Simulation summary

Experiment gives ZnS0.2Se0.8 (P63mc) a band gap of 2.84 eV (nanostructure, UV-vis absorption edge). Within hybrid DFT (HSE06), ordered ZnS0.2Se0.8 (I-4, No. 82) is found to have a computed bandgap of 2.6 eV.

LaCO3F (P-62m, No. 189) (+2.4% shear, axes [0001] and [11-20]) was studied in hybrid DFT (HSE06), where its computed bandgap equals 6.8 eV.

Within DFT (LDA), BaCu2In (R-3m, No. 166) is found to have a computed bandgap of 0.0 eV.

Within N12-SX, WC-type zirconium monotelluride is found to have a computed bandgap of 0.0 eV.

ZrGeSb (P4/nmm, No. 129) (under uniaxial strain of -1% in the [001] direction) was studied in HISS, where its computed bandgap equals 0.0 eV.

Y4VP2Se (P2/m, No. 10) was studied in hybrid DFT (HSE06), where its computed bandgap equals 0.0 eV.

TiV3Rh2Pt2 (Fmmm, No. 69) was studied in hybrid DFT (HSE06), where its computed bandgap equals 0.0 eV.

Within hybrid DFT (HSE06), TiHg (Pmma, No. 51) (at the lattice parameters of TiAu) is found to have a computed bandgap of 0.0 eV.